Computed values

[HSE06+D3(BJ)] BiN2F5 (Immm), +1.2% shear strain between [010] and [100] (remark: doubtful: the differences between the cells may be largely numerical noise or rounding; without LO-TO splitting): highest Γ-point phonon frequency = 2480 cm-1
[r²SCAN] CdGaAsS (R3m) (remark: without LO-TO splitting): highest Γ-point phonon frequency = 312 cm-1
[GGA-PBEsol] orthorhombic silver nitrate (AgNO₃) (P2₁2₁2) (remark: without LO-TO splitting): highest Γ-point phonon frequency = 1338 cm-1
[GGA-PBEsol] tetragonal mercury zinc tin antimonide HgZnSn₂Sb₄ (I4̄) (remark: without LO-TO splitting): highest Γ-point phonon frequency = 188 cm-1
[GGA-PBEsol] tetragonal silver copper indium selenide AgCuIn₂Se₄ (I4̄), +4.5% shear strain between [001] and [100] (remark: without LO-TO splitting): highest Γ-point phonon frequency = 210 cm-1
[GGA-PBEsol] rhombohedral In₇P₂As₂Sb₃ (R3m) (remark: without LO-TO splitting): highest Γ-point phonon frequency = 296 cm-1
[r²SCAN] rhombohedral Sn₃GeSi₆ (R3m), +2.25% shear strain between [0001] and [11-20] (remark: without LO-TO splitting): highest Γ-point phonon frequency = 464 cm-1
[GGA-PBEsol] trigonal magnesium orthosilicate (Mg₂SiO₄) (P3̄m1), +2.4% uniaxial strain along [11-20] (remark: without LO-TO splitting): highest Γ-point phonon frequency = 954 cm-1 [lab value: unstrained Mg2SiO4 (spinel, Fd-3m): highest zone-centre phonon 837 cm⁻¹ (powder, micro-Raman)]
[rVV10] trigonal TiSn₄S₄Se₆ (P3m1) (remark: without LO-TO splitting): highest Γ-point phonon frequency = 307 cm-1
[GGA-PBEsol] triclinic ScCsGeBr₃Cl₃ (P1), on the lattice of RbScGeBr3Cl3 (remark: without LO-TO splitting): highest Γ-point phonon frequency = 306 cm-1
[SevenNet-0 (machine-learned potential)] monoclinic Nb-Ni-Ga compound NbNi₄Ga (C2/m) (remark: without LO-TO splitting): highest Γ-point phonon frequency = 247 cm-1
[GGA-PBEsol] tetragonal HfAg₂LiNaS₄ (P4̄2m), -2% biaxial strain in the (001) plane (remark: without LO-TO splitting): highest Γ-point phonon frequency = 418 cm-1
[PET-OMat-S (machine-learned potential)] tetragonal ZrHf₃Ge₄Sb₄ (I4mm), at 4 GPa (remark: without LO-TO splitting): highest Γ-point phonon frequency = 227 cm-1
[SOGGA] tetragonal potassium silver copper oxide KAg₂CuO₂ (I4/mmm) (remark: without LO-TO splitting): highest Γ-point phonon frequency = 610 cm-1
[PET-OMAD-S (machine-learned potential)] orthorhombic Sc₃SbTe₂ (Immm) (remark: without LO-TO splitting): highest Γ-point phonon frequency = 234 cm-1
[GFN1-xTB (tight binding)] orthorhombic indium aluminum arsenide InAl₂As₃ (Imm2), -1.2% biaxial strain in the (001) plane (remark: without LO-TO splitting): highest Γ-point phonon frequency = 381 cm-1
[r²SCAN] cubic trinickel silicide (Ni₃Si) (Fm3̄m) (remark: without LO-TO splitting): highest Γ-point phonon frequency = 311 cm-1
[PET-OMAD-S (machine-learned potential)] rhombohedral Ge₃Si₁₁ (R3m) (remark: without LO-TO splitting): highest Γ-point phonon frequency = 491 cm-1
[PET-OMAD-S (machine-learned potential)] Ir4P4TeSe3 (R3) (remark: without LO-TO splitting): highest Γ-point phonon frequency = 405 cm-1
[GGA-PBEsol] trigonal cesium scandium sulfide CsScS₂ (P3̄m1) (remark: without LO-TO splitting): highest Γ-point phonon frequency = 319 cm-1
[vdW-DF-cx] Nb2H (C222) (remark: without LO-TO splitting): highest Γ-point phonon frequency = 1435 cm-1
[r²SCAN] arsenopyrite (iron arsenic sulfide), at 3 GPa (remark: without LO-TO splitting): highest Γ-point phonon frequency = 467 cm-1
[GGA-PBEsol] cubic Mn-Co-Ga compound Mn₂CoGa (F4̄3m), +2.4% biaxial strain in the (111) plane (remark: doubtful; without LO-TO splitting): highest Γ-point phonon frequency = 290 cm-1
[GGA-PBEsol] η-Hf3N2 (R-3m) (remark: without LO-TO splitting): highest Γ-point phonon frequency = 507 cm-1